[DFT-LDA] Mg2TiGa (P4/mmm): volume = 17.2 Å³ per atom
[DFT (PBEsol)] orthorhombic Ni2PdS4 (Cmmm, no. 65): volume = 15.0 Å³ per atom
[DFT (r2SCAN)] full-Heusler MnCo2Si, (110)-plane biaxial strain: +3% (remark: without LO-TO splitting): highest zone-center phonon frequency = 340 cm⁻¹
[HSE06+D3] CaN2Cl2 (C2/m): lattice constant a = 7.106 Å, lattice constant b = 4.101 Å, density = 1.746 g/cm³, mean distance to the nearest neighbour = 2.090 Å, β of the conventional cell = 98.59 °
[GFN1-xTB (tight binding)] monoclinic Ga2O3, -2% [010] uniaxial strain: volume = 11.1 Å³ per atom [observed: unstrained Ga2O3 (C2/m): volume 10.44 Å³/atom (273 K, diffraction)]
[DFT-LDA] tetragonal SrSiP (P4/nmm, no. 129): calculated band gap = 0.00 eV
[SCAN+rVV10] monoclinic MgMoSe4 (C2/c, no. 15): density of states within about 0.4 eV of the Fermi level = 0.339 states/eV per atom
[DFT-LDA] trigonal Hg2Be4S3Se3 (P3m1, no. 156): volume = 18.5 Å³ per atom
[DFT (PBEsol)] rhombohedral CsLiS (R-3m, no. 166): bulk modulus = 6 GPa
[PET-OMAD-S+D3(BJ) (machine-learned potential)] triclinic PdPtS4Cl4 (P-1, no. 2): formation energy = -0.49 eV per atom
[hybrid DFT (HSE06)] GaN (P63/mmc): calculated band gap = 2.64 eV [observed: GaN (2H, P63mc): band gap 3.4 eV]
[DFT (PBEsol)] rhombohedral NaSbN2 (R-3m, no. 166): calculated smallest direct gap = 1.973 eV
[RS-DDH] monoclinic NaAl2S3I (Cm, no. 8): calculated smallest direct gap = 4.371 eV
[PET-OMAD-S (machine-learned potential)] InAl5N6 (R3): bulk modulus = 184 GPa
[HISS] tetragonal Bi2AsN (P4/mmm, no. 123): calculated band gap = 0.00 eV
[WC] monoclinic Sr3CaPt4Ga2 (C2, no. 5) (remark: doubtful: it includes the strain energy of another functional's geometry): formation energy = -0.84 eV per atom
[DFT (PBEsol)] orthorhombic K2Li2TiSe4 (C222, no. 21), cell parameters taken from K2Li2TiTe4 (remark: without LO-TO splitting): highest zone-center phonon frequency = 376 cm⁻¹
[PET-OMat-S (machine-learned potential)] rhombohedral V2Ag2C (R-3m, no. 166) (remark: without LO-TO splitting): highest zone-center phonon frequency = 691 cm⁻¹
[DFT (PBEsol)] tetragonal IrCu (P4/nmm, no. 129), cell parameters taken from AgCu: resistivity times mean free path, ρλ (in the basal plane) = 10.30 10⁻¹⁶ Ω m², resistivity times mean free path, ρλ (along c) = 12.46 10⁻¹⁶ Ω m²
[SevenNet-l3i5 (machine-learned potential)] tetragonal PtIrAl2 (I-4m2, no. 119): volume = 14.4 Å³ per atom
[hybrid DFT (HSE06)] monoclinic Ge5Si3 (Pm, no. 6): volume = 21.7 Å³ per atom
[DFT (PBEsol)] cubic MgLu2Ag (Fm-3m, no. 225): volume = 23.0 Å³ per atom
[DFT (PBEsol)] tetragonal Al3NAs2 (I-4m2, no. 119), (001)-plane biaxial strain: +1.5%: energy relative to the unstrained cell = 3.341 meV/atom, mean in-plane stress, positive in tension = 2.022 GPa
[hybrid DFT (HSE06)] NaZr2BiTe2 (R-3m), at 1.5 GPa (remark: without LO-TO splitting): highest zone-center phonon frequency = 205 cm⁻¹
[DFT (r2SCAN)] MoCu3 (Fm-3m): lowest optical phonon at the zone centre (negative if imaginary) = 175.3 cm⁻¹
[hybrid DFT (HSE06)] tetragonal LaAg2GeSi (I4mm, no. 107), (001)-plane biaxial strain: -1.2%: calculated band gap = 0.00 eV
[DFT (PBEsol)] monoclinic TiSe2 (P21/c, no. 14): lowest optical phonon at the zone centre (negative if imaginary) = 49.97 cm⁻¹
[DFT (r2SCAN)] hexagonal La2GaSn2Ge (P-6m2, no. 187): density = 6.768 g/cm³, mean distance to the nearest neighbour = 2.920 Å, lattice constant a = 4.637 Å, lattice constant c = 8.666 Å, mean distance from the Sn site to its 3 nearest neighbours = 2.677 Å
[PET-OMat-S (machine-learned potential)] rhombohedral AsGa3N4 (R3m, no. 160), cell parameters taken from InGa3N4: lowest optical phonon at the zone centre (negative if imaginary) = 62.22 cm⁻¹
[PET-OMAD-S+D3(BJ) (machine-learned potential)] tetragonal SnSi7C8 (P-4m2, no. 115): bulk modulus = 209 GPa
[DFT (r2SCAN)] tetragonal HfV3P2 (I4mm, no. 107): density of states within about 0.2 eV of the Fermi level = 0.718 states/eV per atom
[hybrid DFT (HSE06)] VCu3 (Pm-3m) (remark: without LO-TO splitting): highest zone-center phonon frequency = 246 cm⁻¹